DFT results

compound & symmetry & case & functional & remark & result & measured \\
\hline
Pb$_{3}$Zn$_{2}$S$_{2}$Te$_{3}$ & Cm & - & HSE06 hybrid DFT & - & formation enthalpy -0.47 eV per atom & - \\
CdCoC2O6 & R-3 & neutral C-on-Cd antisite, 40-atom cell, from the pure elements & r²SCAN+rVV10 & - & formation energy 7.60 eV & - \\
CoAg$_{3}$Al$_{4}$ & C222 & - & DFT (PBEsol) & doubtful & refractive index at 193 nm 0.907 & - \\
SnGe$_{13}$ & P1 & neutral vacancy on the Ge sublattice (site 2 of 13), 28-atom cell, Sn-rich & PET-OMat-S (machine-learned potential) & - & formation energy 2.32 eV & - \\
IrBi2 & C2/m & - & TM & - & density of states N(E) averaged over approximately E$_{F}$ ± 0.2 eV 0.502 states/eV per atom & - \\
caesium zirconate (Cs$_{2}$ZrO$_{3}$) & Cmcm & neutral vacancy on the Zr sublattice, 36-atom cell & DFT (PBEsol) & - & net spin magnetization integrated over the cell 4 μ_B; maximum local spin moment 1.136 μ_B & - \\
Tl3In3Ga2C6 & Pm & - & HSE06 hybrid DFT & - & theoretical energy band gap 0.00 eV & - \\
BaTi2AlO6 & Cm & - & HISS & doubtful & theoretical maximum gap around the Fermi energy 2.944 eV & - \\
Ta$_{4}$GaGeC$_{2}$(11$\bar{2}$0) surface & P$\bar{6}$m2 & 7.9 Å film & r²SCAN+SOC & - & theoretical energy band gap 0.00 eV & - \\
Sr$_{2}$Ag$_{2}$Ge & C2/c & - & DFT (PBEsol) & - & compression modulus 47 GPa & - \\
Ti$_{2}$Ru(100) surface & I4/mmm & 4.6 Å film & vdW-DF-cx & - & density of states N(E) averaged over approximately E$_{F}$ ± 0.2 eV 1.515 states/eV per atom & - \\
MnSbSe$_{2}$Br(001) surface & Pnma & 12.7 Å film & DFT-LDA & not the ground state & total magnetic moment per atom 1.00 μ_B/atom & - \\
Hf$_{3}$Ti$_{2}$Se$_{8}$Te$_{2}$ & Cm & freestanding sheet, 1 layer & rVV10 & - & density of states N(E) averaged over approximately E$_{F}$ ± 0.2 eV 0.283 states/eV per atom & - \\
Hf$_{2}$ZrCo & Cmc2$_{1}$ & - & DFT (PBEsol) & - & cell volume per atom 18.6 Å³ per atom & - \\
Mn$_{3}$B$_{2}$O$_{6}$ & Pnnm & substitutional Se impurity at the O site (site 1 of 2), 1 in 24 & DFT (PBEsol) & not the ground state & substitutional energy 4.84 eV & - \\
Ti$_{2}$VCN$_{2}$(110) surface & I4/mmm & 8.3 Å film & PBEsol+DMFT & - & largest long-lived d-shell local moment in the paramagnetic state 0.330 μ_B; max. d-shell μ$_{inst}$ 1.805 μ_B; quasiparticle mass renormalization 1.278 & - \\
PtSn$_{4}$ & P4/nbm & - & DFT (PBEsol) & - & cell volume per atom 23.4 Å³ per atom & PtSn4 (Ccce): volume 23.39 Å³/atom (diffraction) \\
MnFe$_{3}$Ni(110) surface & I4mm & 7.9 Å film & WC & - & theoretical energy band gap 0.00 eV & - \\
La$_{2}$Ir$_{4}$GaSi$_{3}$ & C222 & substitutional Ca impurity at the La site, 1 in 6 & DFT (PBEsol) & - & substitutional energy 0.67 eV & - \\
LaAt$_{3}$ & Cmcm & freestanding sheet, 1 layer & rVV10 & - & conduction-band effective mass 1.70 mₑ & - \\
SnGe$_{11}$ & C222 & neutral interstitial Ge, 24-atom cell & DFT-LDA & - & density of states N(E) averaged over approximately E$_{F}$ ± 0.4 eV 0.271 states/eV per atom & - \\
TiSn$_{2}$S$_{2}$Se$_{4}$ & C2/m & freestanding sheet, 1 layer & HISS & - & theoretical smallest valence-to-conduction band gap at the same k-point 1.539 eV & - \\
Mg$_{7}$Pt$_{2}$Au$_{2}$ & Imm2 & - & optB88-vdW & - & density of states N(E) averaged over approximately E$_{F}$ ± 0.4 eV 0.316 states/eV per atom & - \\
Sc5Ge3 & Fmmm & Zr substituting for Sc (14-fold site), 1 in 20 & HSE06 hybrid DFT & - & density of states N(E) averaged over approximately E$_{F}$ ± 0.4 eV 0.691 states/eV per atom & - \\
TiTaMo$_{4}$ & Cmmm & - & r2SCAN meta-GGA & - & a-axis length 4.469 Å; cell parameter along the b axis 9.613 Å; c-axis length 4.467 Å; density 10.60 g/cm³; mean NN distance 2.715 Å; closest atom–atom distance 2.680 Å & - \\
Mg$_{2}$SnSiN$_{4}$ & I$\bar{4}$2m & substitutional Ge impurity at the Si site, 1 in 5 & TASK & - & theoretical maximum gap around the Fermi energy 2.408 eV; theoretical E$_{gap}$ (HOMO-LUMO) 2.408 eV & - \\
Ba2MgAu3Zn4 & P-4m2 & neutral Au vacancy (4-fold site), 30-atom cell & DFT (PBEsol) & - & density of states N(E) averaged over approximately E$_{F}$ ± 0.4 eV 0.553 states/eV per atom & - \\
brownmillerite-type dicalcium aluminate & - & substitutional Re impurity at the Al site (4-fold site), 1 in 8 & DD-PBE0 & - & theoretical maximum gap around the Fermi energy 3.425 eV; theoretical E$_{gap}$ (HOMO-LUMO) 3.425 eV; net spin magnetization integrated over the cell 2 μ_B; maximum local spin moment 0.961 μ_B & - \\
MnCu$_{2}$Ga(110) surface & Fm$\bar{3}$m & 6.2 Å film & SevenNet-0 (machine-learned potential) & - & γ$_{surf}$ 1.10 J/m² & - \\
Cd$_{2}$HgZnSe$_{4}$ & Amm2 & substitutional In impurity at the Cd site, 1 in 8 & HSE06 hybrid DFT & - & theoretical maximum gap around the Fermi energy 0.874 eV; theoretical E$_{gap}$ (HOMO-LUMO) 0.000 eV & - \\
NbMoS$_{2}$Se$_{2}$ & Pmm2 & neutral vacancy on the S sublattice (next to 2 Mo and 1 Nb), 24-atom cell & r²SCAN+D3(BJ) & - & average outward movement of the atoms coordinating the defect site 0.087 Å; displacement d$_{max}$ of the most displaced host atom 0.353 Å & - \\
ilmenite-type magnesium metagermanate & R$\bar{3}$ & substitutional Co impurity at the Mg site, 1 in 8 & DFT (PBEsol) & - & net spin magnetization integrated over the cell 3 μ_B; maximum local spin moment 2.498 μ_B & - \\